{"compound": "B11 TiAg (110)", "system": "film thickness 8.1 Å", "method": "DFT-LDA", "mean density of states in a window of roughly ±0.2 eV centred on EF [states/eV per atom]": 1.132}
{"compound": "Ga3P2As", "space_group": "Imm2", "system": "(100) surface, 7.8 Å film", "method": "PBEsol+D3", "computed lowest direct band-gap energy E_dir [eV]": 1.320}
{"compound": "NiCu (100)", "space_group": "C2/m, No. 12", "system": "film thickness 12.1 Å", "method": "GGA-PBEsol", "total magnetic moment per atom [μ_B/atom]": 0.12}
{"compound": "ThOS", "space_group": "P4/nmm, No. 129", "system": "neutral O vacancy, 24-atom cell, μi = μi(pure element)", "method": "r²SCAN", "energy of formation [eV]": 6.34}
{"compound": "2H-WSe₂", "system": "neutral W vacancy, 24-atom supercell at +0.8% equibiaxial strain parallel to (0001), Se-rich growth conditions", "method": "SevenNet-l3i5+D3(BJ) (machine-learned potential)", "energy of formation [eV]": 1.31}
{"compound": "AgIn (100)", "space_group": "C2/m, No. 12", "system": "film thickness 12.2 Å", "method": "vdW-DF-C09", "surface energy σ [J m-2]": 0.74}
{"compound": "AgAl3", "space_group": "R-3m", "system": "(010) surface, 7.2 Å film", "method": "r²SCAN", "remark": "doubtful: it includes the strain energy of another functional's geometry", "surface energy σ [J m-2]": 0.95}
{"compound": "ordered Sn₀.₂₅Si₀.₇₅O₂", "space_group": "Immm, No. 71", "method": "SevenNet-l3i5 (machine-learned potential)", "average volume per atom [A^3/atom]": 9.1}
{"compound": "HfZr₂CrN₄", "space_group": "R3m, No. 160", "system": "Ni replacing Cr, 1 out of 4", "method": "DFT-LDA", "mean density of states in a window of roughly ±0.4 eV centred on EF [states/eV per atom]": 0.346, "spin polarization near the Fermi level [%]": -3.99, "net μ_spin per cell [μB]": 6.649, "largest single-site spin moment (m_max) [μB]": 2.102}
{"compound": "InSnPBr", "space_group": "R3m, No. 160", "system": "neutral Sn vacancy, 28-atom cell, μi = μi(pure element)", "method": "GGA-PBEsol", "energy of formation [eV]": 0.59}
{"compound": "BN", "space_group": "P6̄m2, No. 187", "system": "neutral B interstitial, 36-atom host supercell", "method": "rev-vdW-DF2", "net μ_spin per cell [μB]": 1, "largest single-site spin moment (m_max) [μB]": 0.251}
{"compound": "hexagonal Ta₅Si₃", "system": "Mo replacing Ta (8-fold site), 1 out of 20", "method": "RPBE", "remark": "doubtful: it includes the strain energy of another functional's geometry", "substitutional energy [eV]": -0.01}
{"compound": "matlockite-type SrFBr (100)", "space_group": "P4/nmm, No. 129", "system": "film thickness 8.3 Å", "method": "GGA-PBEsol", "ionization potential (IP) [eV]": 6.00}
{"compound": "Ti2CN", "space_group": "P4/mmm", "system": "neutral Ti vacancy (next to 4 C and 2 N), 32-atom cell", "method": "WC", "mean density of states in a window of roughly ±0.4 eV centred on EF [states/eV per atom]": 0.282}
{"compound": "Tl3As5O9", "space_group": "P31m", "system": "sheet, 1 layer", "method": "rev-vdW-DF2", "cleavage energy Ecl [J m-2]": 0.81}
{"compound": "RhCo₄", "space_group": "Immm, No. 71", "method": "DFT-LDA", "mean density of states in a window of roughly ±0.4 eV centred on EF [states/eV per atom]": 1.460, "spin polarization near the Fermi level [%]": -22.34, "largest single-site spin moment (m_max) [μB]": 1.636}
{"compound": "ZnCdHg2S3Se", "space_group": "Pmm2", "method": "DFT-LDA", "ΔEf [eV/atom]": -0.49}
{"compound": "VNbO5", "space_group": "P1", "method": "PBEsol+U", "computed band-gap energy [eV]": 1.99}
{"compound": "ZrCl4", "space_group": "P-1", "system": "Se substituting for Cl (1-fold site), 1 in 24", "method": "r2SCAN+D3(BJ)", "cell parameter a [Å]": 6.232, "b [Å]": 6.322, "unit-cell parameter c [Å]": 7.411, "average nearest-neighbor distance at the doped site [Å]": 2.517, "change in cell volume per atom [%]": 1.099}
{"compound": "Sc₂MgZnAl₂O₈", "space_group": "Imm2, No. 44", "method": "SevenNet-l3i5 (machine-learned potential)", "incompressibility [GPa]": 161}
{"compound": "ZrGa₂ (010)", "space_group": "Cmmm, No. 65", "system": "film thickness 6.5 Å", "method": "vdW-DF-C09", "remark": "doubtful: it includes the strain energy of another functional's geometry", "surface energy σ [J m-2]": 1.55}
{"compound": "ordered Sn₀.₂Si₀.₈", "space_group": "C2/m, No. 12", "system": "Ga replacing Si (site 4 of 4), 1 out of 24", "method": "GGA-PBE", "cell parameter a [Å]": 6.957, "b [Å]": 4.019, "unit-cell parameter c [Å]": 16.80, "mean distance between the dopant and its 4 nearest neighbours [Å]": 2.503, "change in cell volume per atom [%]": 0.171}
{"compound": "TiMoIr₃Co₃", "space_group": "Pm, No. 6", "method": "GGA-PBE", "mean density of states in a window of roughly ±0.4 eV centred on EF [states/eV per atom]": 0.866}
{"compound": "CdTiCl6", "space_group": "C2", "system": "sheet, 1 layer", "method": "HSEsol", "ionization potential (IP) [eV]": 8.76}
{"compound": "InAlSO2", "space_group": "P1", "method": "MACE-MPA-0 (machine-learned potential)", "remark": "doubtful: the cell and its end members may not have kept one structure", "ΔE_mix vs. R32 InAlO₃ and R32 InAlS₃ [meV/atom]": -4.205}
{"compound": "Si₆GeSn₅", "space_group": "P3m1, No. 156", "system": "Sb replacing Sn (site 5 of 5), 1 out of 15", "method": "GGA-PBE", "cell parameter a [Å]": 4.226, "unit-cell parameter c [Å]": 20.89, "mean distance between the dopant and its 4 nearest neighbours [Å]": 2.715, "change in cell volume per atom [%]": 0.518}
{"compound": "BaSrHf2O6", "space_group": "I-42m", "method": "GGA-PBEsol", "cell parameter a [Å]": 5.795, "unit-cell parameter c [Å]": 8.318, "calculated density [g/cc]": 8.061, "average nearest-neighbor distance [Å]": 2.201, "shortest interatomic distance d_min [Å]": 2.079}
{"compound": "TiSnS4", "space_group": "Imma", "system": "(110) surface, 10.2 Å film", "method": "GGA-PBE", "surface energy σ [J m-2]": 0.22}
{"compound": "cuprite Cu₂O", "method": "HSE", "computed lowest direct band-gap energy E_dir [eV]": 1.934, "experiment": "band gap = 2.17 eV (cuprite)"}
{"compound": "ZrCuSi2", "space_group": "P4/nmm", "method": "AM05", "mean density of states in a window of roughly ±0.2 eV centred on EF [states/eV per atom]": 0.417}
{"compound": "monoclinic InSe", "system": "2D sheet, 3-layer", "method": "HSE06@PBE", "computed band-gap energy [eV]": 2.00, "experiment": "InSe (R3m): band gap = 1.47 eV (nanostructure, 5 layers, 300 K, Photoluminescence)"}
{"compound": "ordered Hf₀.₂Zr₀.₈N", "space_group": "I4/m, No. 87", "system": "C replacing N (next to 2 Hf and 4 Zr), 1 out of 20", "method": "PW91", "remark": "doubtful: it includes the strain energy of another functional's geometry", "substitutional energy [eV]": 1.64}